Within r²SCAN, the (010) surface of monoclinic Pd$_8$Au$_3$ [C2/m, #12] is found to have a work function of 5.21 eV. Within the study of a defect (r2SCAN, against HSE06's band edges), the $\mathrm{Co_{Si}}$ defect in tetragonal Zn$_2$GeSiP$_4$ [I$\bar{4}$, #82] is found to have a defect formation energy at mid-gap under the most favorable growth conditions of 1.61 eV and an E$_{form}$ (lowest-energy defect site, midgap E$_F$, growth conditions favouring the defect) of 1.61 eV. Within r²SCAN, tetragonal Tb$_5$Pd$_2$Bi [I4/mcm, #140] is found to have a crystal density of 9.62 g/cc, a ΔE vs. competing phases of 7 meV atom⁻¹ and a N(E$_F$) of 0.72 per eV per atom. cubic calcium indate [Fd$\bar{3}$m, #227] was studied in r2SCAN+rVV10, where its K$_0$ equals 140 GPa. Within r2SCAN+U, tetragonal RbNa$_2$CrO$_4$ [I$\bar{4}$2m, #121] is found to have a K$_0$ of 48 GPa. The (211) surface of tetragonal LiY$_2$Si$_2$ [P4/mbm, #127] was studied in r²SCAN, where its γ$_{surf}$ equals 1.19 J m⁻². Pd4S [P-421c] was studied in RPBE (remark: +3.44 eV and +3.67 eV on other faces), where its adsorption energy of OOH calculated with the RPBE functional equals 3.81 eV. Within PBEsol, monoclinic Cu$_2$ZrTe$_3$ [C2/m, #12] is found to have a crystal density of 6.92 g/cc, a ΔE vs. competing phases of -13 meV atom⁻¹ and a N(E$_F$) of 0.07 per eV per atom. Within r2SCAN+rVV10, orthorhombic calcium bismuth tantalate is found to have an energy separation to the next conduction band at the CBM of 0.06 eV, a minimum splitting between the top two valence bands near the VBM of 0.00 eV, a hole effective mass in the lightest direction of 3.64 m₀, a highest hole effective mass in any crystal direction of 5.04 m₀, an absolute VBM offset between spin channels of 0.00 eV and a vertical energy spacing from the valence band edge to the next band below of 0.35 eV. Within r²SCAN, the $\mathrm{V_{O}}^{×}$ defect in orthorhombic HfSn$_2$O$_6$ [Pbcn, #60] is found to have a change in total supercell magnetisation on introducing a vacancy of 0.00 μB. Within r2SCAN+rVV10, hexagonal Nb$_5$CuSn$_3$ [P6$_3$/mcm, #193] is found to have a K$_0$ of 169 GPa. tetragonal Pd$_5$HgP [P4/mmm, #123] was studied in r²SCAN, where its magnetic moment per atom equals 0.00 μB per atom. Within r2SCAN+rVV10, monoclinic Sr$_8$MgMn$_{15}$Sb$_{16}$ [Cm, #8] is found to have a calculated E$_g$ of 0.35 eV. Within r2SCAN+U, a neutral O vacancy in LaFe(BO3)2 [R-3] is found to have a change in total supercell magnetisation on introducing a vacancy of 0.00 μB. MnP-type PdGe [Pnma] was studied in r²SCAN, where its crystal density equals 9.21 g/cc, its ΔE vs. competing phases equals -30 meV atom⁻¹, its crystal binding energy relative to isolated atoms equals 4.40 eV per atom and its N(E$_F$) equals 0.25 per eV per atom. The (111) surface of cubic PrYMg$_4$ [F$\bar{4}$3m, #216] was studied in the study of a molecule's splitting in DFT (r2SCAN, on a path from the gas that only a learned potential relaxed) (remark: on the Pr side of (111)), where its energy barrier for dissociating gaseous H$_2$ on the surface (r²SCAN) equals 0 eV. The $\mathrm{V_{Cu}}^{×}$ defect in trigonal YCuTe$_2$ [P3m1, #156] was studied in r2SCAN+rVV10, where its change in total supercell magnetisation on introducing a vacancy equals 0.00 μB. monoclinic HfTi$_2$O$_6$ [C2/m, #12] was studied in r²SCAN, where its volume equals 11.4 A^3/atom. Within r2SCAN+rVV10, orthorhombic cesium tetrabromoaluminate [Pnma, #62] is found to have a volume of 36.5 A^3/atom. When it is measured, the volume is 38.05 Å³/atom (293 K, diffraction). A neutral Mn vacancy in Na2MnO3 [C2/m] (Mn-rich) was studied in r2SCAN+U, where its E$_f$ equals 9.99 eV. Within HSE06, SrCdO2 [R-3m, no. 166] is found to have a calculated lowest direct bandgap of 3.71 eV. Within r2SCAN+rVV10, trigonal BiCuTe$_2$ [P3m1, #156] is found to have a formation energy of -0.15 eV per atom. Measurements on BiCuTe2 (phase not stated) find a formation enthalpy of -61.3 kJ/mol (298 K, EMF). monoclinic Sc$_2$SnO$_5$ [C2/c, #15] was studied in DD-r2SCANH with spin-orbit coupling, where its calculated E$_g$ equals 5.30 eV. The (100) surface of orthorhombic Hg$_2$BeTe$_3$ [Cmc2$_1$, #36] was studied in the study of adsorption in HSE06+D4 (starting from r2SCAN's structures), where its ΔE$_{ads}$ of S (HSE06-D4) equals 0.81 eV.